DFT results

[AM05] CsO2F2 [C2/m], on the lattice of RbO2F2 (remark: doubtful: it relaxed to a cell whose proportions differ from the given one's by over 8%; without LO-TO splitting): highest phonon wavenumber at q = 0 (without LO–TO splitting) = 1575 cm⁻¹
[r²SCAN+rVV10] ZrTi2SSe5 [P3m1] (remark: doubtful: it includes the strain energy of another functional's geometry): formation energy = -1.4 eV atom⁻¹
[r2SCAN] monoclinic HgMg₃Te₃Se [No. 6]: conduction-band effective mass = 0.14 m0
[vdW-DF3-opt2] triclinic Cu₂ScInS₃Te [No. 1]: hole effective mass (harmonic mean over directions) = 0.354 m0
[SevenNet-0 (machine-learned potential)] hexagonal Ba₂AgCuAs₂ [No. 187] (remark: without LO-TO splitting): highest phonon wavenumber at q = 0 (without LO–TO splitting) = 157 cm⁻¹
[vdW-DF2] monoclinic Y₃Sc₂InN₆ [No. 10]: hole effective mass (harmonic mean over directions) = 0.433 m0
[PBEsol+DMFT] hexagonal NbAl [No. 187]: maximum dynamically screened moment of a d shell in the paramagnetic state = 0.095 Bohr magnetons, instantaneous d-shell moment (maximum over sites) = 1.741 Bohr magnetons, quasiparticle mass enhancement factor m*/mb = 1.100
[r2SCAN] Ba2LaSbO6 [C2/m]: V/N = 16 Å3/atom
[PBEsol] NaIrSe2 [P-3m1]: c13 = 36.99 GPa, c33 = 72.13 GPa, c44 = 24.88 GPa, isotropic Poisson ratio (VRH) = 0.276, aggregate compressional wave velocity VP = 3.772 km s⁻¹, aggregate shear-wave velocity VS = 2.097 km s⁻¹
[PET-OMat-S (machine-learned potential)] orthorhombic Sc₂TiTe₄ [No. 65]: lowest zone-center optical phonon frequency (negative if imaginary) = 23.36 cm⁻¹
[PBEsol] CaAuAs [P-6m2]: formation energy = -0.8 eV atom⁻¹
[LDA] monoclinic Cs₃KRb₂Au₃I₃ [No. 8] (remark: doubtful: it includes the strain energy of another functional's geometry): formation energy = -0.9 eV atom⁻¹
[PBEsol] tetragonal ScHfZnSn [No. 99]: K0 = 92 GPa
[LDA] Pt2CuAl3 [P4/mmm]: electronic density of states near the Fermi level (within about 0.4 eV) = 0.289 states/eV per atom
[HSE06] orthorhombic Ir₂RhAl₃ [No. 65], biaxial ε∥ = -2%, (001) plane: V/N = 13 Å3/atom
[r2SCAN] InGaAlBAs4 [I-4], on the lattice of InGaAlBP4: lowest zone-center optical phonon frequency (negative if imaginary) = 75.65 cm⁻¹
[HSE06] Pb2Mg2S3Se [Pmm2]: V/N = 30 Å3/atom
[PBEsol] tetragonal Hf₂NbSb [No. 123]: formation energy = -0.4 eV atom⁻¹
[HSE12] monoclinic Sr₂CrNbO₆ [No. 12], at 6 gigapascals (remark: not the ground state): lowest zone-center optical phonon frequency (negative if imaginary) = 39.36 cm⁻¹
[r2SCAN] hexagonal ZrNi₂Al [No. 194]: formation energy = -0.6 eV atom⁻¹
[rSCAN] orthorhombic Al₅Sb₃Se₃ [No. 25]: calculated Eg = 1.1 eV
[r2SCAN] La2W2O9 [P-1] (remark: doubtful: it includes the strain energy of another functional's geometry): formation energy = -3.1 eV atom⁻¹ [lab value: formation enthalpy = -3707 kJ/mol, or -2.955 eV/atom]
[MGGAC] rhombohedral Al₂AsSb [No. 160]: hole effective mass (harmonic mean over directions) = 0.289 m0
[r²SCAN+rVV10] rhombohedral PbHgSe₂ [No. 160] (remark: doubtful): hole effective mass (harmonic mean over directions) = 1.041 m0
[r²SCAN+D3(BJ)] 1T-VTe2 [P-3m1]: V/N = 26 Å3/atom [lab value: VTe2 (C2/m): volume = 24.47 Å³/atom (diffraction)]
[PBEsol] orthorhombic disodium peroxide (NaO) [No. 71]: hole effective mass (harmonic mean over directions) = 2.765 m0, arithmetic mean of the Voigt and Reuss shear moduli = 25.82 GPa, Hill Young's modulus EH = 65.82 GPa, isotropic Poisson ratio (VRH) = 0.275, aggregate compressional wave velocity VP = 5.803 km s⁻¹
[M05] CsSrAlI6 [P312]: calculated minimum vertical band gap = 4.321 eV
[B3PW91] trigonal BaSrCa₂O₂Te₂ [No. 156]: calculated Eg = 3.2 eV
[PBEsol] orthorhombic Ca₂ZrO₄ [No. 55]: formation energy = -3.3 eV atom⁻¹
[PET-OMat-S (machine-learned potential)] orthorhombic MnRhPtAu [No. 47]: arithmetic mean of the Voigt and Reuss shear moduli = 66.95 GPa, Hill Young's modulus EH = 175.1 GPa, ω_max(Γ) of the simulation cell = 203.0 cm⁻¹, isotropic Poisson ratio (VRH) = 0.308, aggregate compressional wave velocity VP = 4.022 km s⁻¹, aggregate shear-wave velocity VS = 2.119 km s⁻¹
[MGGAC] tetragonal TlAlPAs [No. 115]: hole effective mass (harmonic mean over directions) = 0.214 m0
[AK13] monoclinic CaMg₂Ga₂N₄ [No. 8], lattice fixed to that of CaMg₂Al₂N₄: average high-frequency dielectric constant = 5.054, directionally averaged long-wavelength refractive index = 2.248